Calculated properties

EAM (force field) predicts that AgTaZr (space group P4/nmm) (remark: without LO-TO splitting) has a highest optical phonon frequency at Γ of 175 cm⁻¹.
AM05 gives CuGa2Pd (space group P4/mmm) (remark: without LO-TO splitting) a highest optical phonon frequency at Γ of 207 cm⁻¹.
PET-OMat-S (machine-learned potential) gives Nb3Sc2Zn (space group P4/mmm) (on the lattice of Zr3Sc2Zn) (remark: without LO-TO splitting) a highest optical phonon frequency at Γ of 173 cm⁻¹.
HSE06+D3 gives BrTeY (space group Pmmn) (remark: without LO-TO splitting) a highest optical phonon frequency at Γ of 200 cm⁻¹.
DFT-PBEsol gives cadmium oxide (space group F-43m) (remark: without LO-TO splitting) a highest optical phonon frequency at Γ of 334 cm⁻¹. Measurements on CdO (rocksalt, Fm-3m) find a highest zone-centre phonon of 262 cm⁻¹ (infrared measurements).
DFT-PBEsol predicts that O6SeSrZr (space group P312) (on the lattice of SrZrTeO6) (remark: without LO-TO splitting) has a highest optical phonon frequency at Γ of 627 cm⁻¹.
SevenNet-0 (machine-learned potential) gives CGe4Sn3 (space group P3m1) (at 1.5 GPa) (remark: doubtful: it relaxed to a cell whose proportions differ from the given one's by over 8%; without LO-TO splitting) a highest optical phonon frequency at Γ of 505 cm⁻¹.
PET-OMAD-S+D3(BJ) (machine-learned potential) predicts that AsCaClMg (space group R-3m) (remark: doubtful: it relaxed to a cell whose proportions differ from the given one's by over 8%; without LO-TO splitting) has a highest optical phonon frequency at Γ of 295 cm⁻¹.
DFT-r2SCAN predicts that ScZrCoZn (space group P4mm) (+4.5% shear strain between [001] and [100]) (remark: without LO-TO splitting) has a highest optical phonon frequency at Γ of 248 cm⁻¹.
DFT-PBEsol predicts that AgCdHfPd (space group F-43m) (remark: without LO-TO splitting) has a highest optical phonon frequency at Γ of 155 cm⁻¹.
HISS predicts that B11 TiAu (space group P4/nmm) (+1.6% uniaxial strain along [001]) (remark: without LO-TO splitting) has a highest optical phonon frequency at Γ of 325 cm⁻¹.
optB88-vdW gives IrMo2Rh (space group P4/mmm) (remark: without LO-TO splitting) a highest optical phonon frequency at Γ of 195 cm⁻¹.